Simulation summary

According to DD-RSH-CAM, Rb₂ZnGeTe₄ (I4̄2m, no. 121) has a calculated minimum direct energy gap of 2.039 eV.
At the r2SCAN meta-GGA level, KTaO₃ (Pm3̄m, no. 221) (uniaxially strained by -1.2% along [001]) shows a calculated minimum direct energy gap of 3.260 eV. Measurements on unstrained KTaO3 (Pm-3m) find a smallest direct gap of 4.15 eV (295 K, spectroscopic ellipsometry).
At the PBE0+SOC level, beta-TaNO (P2₁/c, no. 14) shows a calculated minimum direct energy gap of 4.083 eV. In experiments on it, the smallest direct gap is 2.67 eV (powder, optical).
At the ωB97X level, Kr (P6₃/mmc, no. 194) (pressurized to 2 GPa) shows a calculated minimum direct energy gap of 13.19 eV. As measured, Kr (Fm-3m) at ambient pressure has a band gap of 11.6 eV (exciton series limit in absorption and reflection).